First-principles data

Task: estimate the HSE06+D3(BJ) result for Nb2O2IBr3 (P1).
Answer: average volume per atom 22.9 Å³/atom

Q: What does r2SCAN give for KGaH2 (Cmcm)?
A: The average volume per atom is 18.0 Å³/atom.

Q: What does HSE06 give for Sn5SSe2Te2 (R3m)?
A: The average volume per atom is 29.0 Å³/atom.

Task: estimate the PET-OMat-S (machine-learned potential) result for Sn2Cu2Ag (P-6m2).
Answer: average volume per atom 20.2 Å³/atom

Q: What does LDA give for GaAl4Sb5 (I-4m2)?
A: The average volume per atom is 28.6 Å³/atom.

Task: estimate the MS-B86bl result for AuKICl (Cm).
Answer: average volume per atom 51.7 Å³/atom

Q: What does PBEsol give for L10 PtFe (at 6 GPa)?
A: The average volume per atom is 13.1 Å³/atom.
Measurements on PtFe (P4/mmm) at ambient pressure find a volume of 13.80 Å³/atom (diffraction).

Task: estimate the PBEsol result for Sc2TiSe4 (Cmmm).
Answer: average volume per atom 21.1 Å³/atom

Task: estimate the AM05 result for MgIrNi2C (P4/mmm).
Answer: average volume per atom 11.6 Å³/atom

Q: What does BEEF-vdW give for SnHgAg2S2Se2 (Fmm2) (-1.2% biaxial strain in the (001) plane)?
A: The average volume per atom is 27.9 Å³/atom.

Q: What does PBEsol+D3 give for SnSrK2S4 (I-42m)?
A: The average volume per atom is 25.4 Å³/atom.

Task: estimate the SCAN result for Pd2B (P63/mmc).
Answer: average volume per atom 12.3 Å³/atom
In the lab, Pd2B (Pnnm) shows a volume of 12.47 Å³/atom (diffraction).

Task: estimate the PBEsol result for Hg6SeTe5 (P3m1).
Answer: average volume per atom 33.6 Å³/atom

Task: estimate the r2SCAN result for AuRbSe2O8 (P-1).
Answer: average volume per atom 16.2 Å³/atom
When AuRbSe2O8 (C2/m) is measured, the volume is 15.55 Å³/atom (diffraction).

Task: estimate the optB88-vdW result for SnPbSSe (P2/m).
Answer: average volume per atom 27.3 Å³/atom

Q: What does r2SCAN give for Ga4PAsSb2 (Pmm2) (+1.5% uniaxial strain along [010])?
A: The average volume per atom is 25.2 Å³/atom.

Task: estimate the PET-OMat-S (machine-learned potential) result for Ca2Sc3GaTe8 (Pm).
Answer: average volume per atom 33.6 Å³/atom

Q: What does PBEsol give for AgPd2Mg (C2/m)?
A: The average volume per atom is 15.5 Å³/atom.

Q: What does HSE06+D3(BJ) give for Hf3S5Se (R3)?
A: The average volume per atom is 21.7 Å³/atom.

Task: estimate the PET-OMat-S (machine-learned potential) result for MgSO4 (I-4).
Answer: average volume per atom 17.8 Å³/atom
In the lab, MgSO4 (Pnma) shows a volume of 11.30 Å³/atom (4 K, diffraction).

Q: What does LDA give for BeHgMgS3 (Imm2) (-1.5% biaxial strain in the (001) plane)?
A: The average volume per atom is 19.5 Å³/atom.

Task: estimate the PBEsol result for VW3GeSi7 (P4mm).
Answer: average volume per atom 13.4 Å³/atom

Task: estimate the PET-MAD-S 1.6 (machine-learned potential) result for LaIn2Al2 (I4/mmm).
Answer: average volume per atom 23.7 Å³/atom

Task: estimate the SG4 result for CaSnF6 (Fm-3m) (at 4 GPa).
Answer: average volume per atom 17.9 Å³/atom

Q: What does PBEsol give for SnInCu10 (C2/m) (-2.4% biaxial strain in the (010) plane)?
A: The average volume per atom is 12.7 Å³/atom.

Task: estimate the PET-OMAD-S (machine-learned potential) result for Ti6Si2As (P-62m).
Answer: average volume per atom 15.4 Å³/atom

Task: estimate the r2SCAN+D3(BJ)-ATM result for Zr3S3Se2Te (Cm) (-1.5% biaxial strain in the (001) plane).
Answer: average volume per atom 25.1 Å³/atom

Task: estimate the vdW-DF2 result for Sn2Ni3Cu3 (Fmmm).
Answer: average volume per atom 15.1 Å³/atom

Task: estimate the PBEsol result for InAlSSe2 (Cc).
Answer: average volume per atom 25.9 Å³/atom

Task: estimate the PBEsol result for ordered NbAs0.25P0.75 (C2) (-1.5% biaxial strain in the (001) plane).
Answer: average volume per atom 15.6 Å³/atom

Q: What does r2SCAN+rVV10 give for Sn4S2Se5Te (P3m1)?
A: The average volume per atom is 26.2 Å³/atom.

Task: estimate the vdW-DF-C09 result for HgS (R3m).
Answer: average volume per atom 26.1 Å³/atom
Experiment gives HgS (F-43m) a volume of 25.05 Å³/atom (diffraction).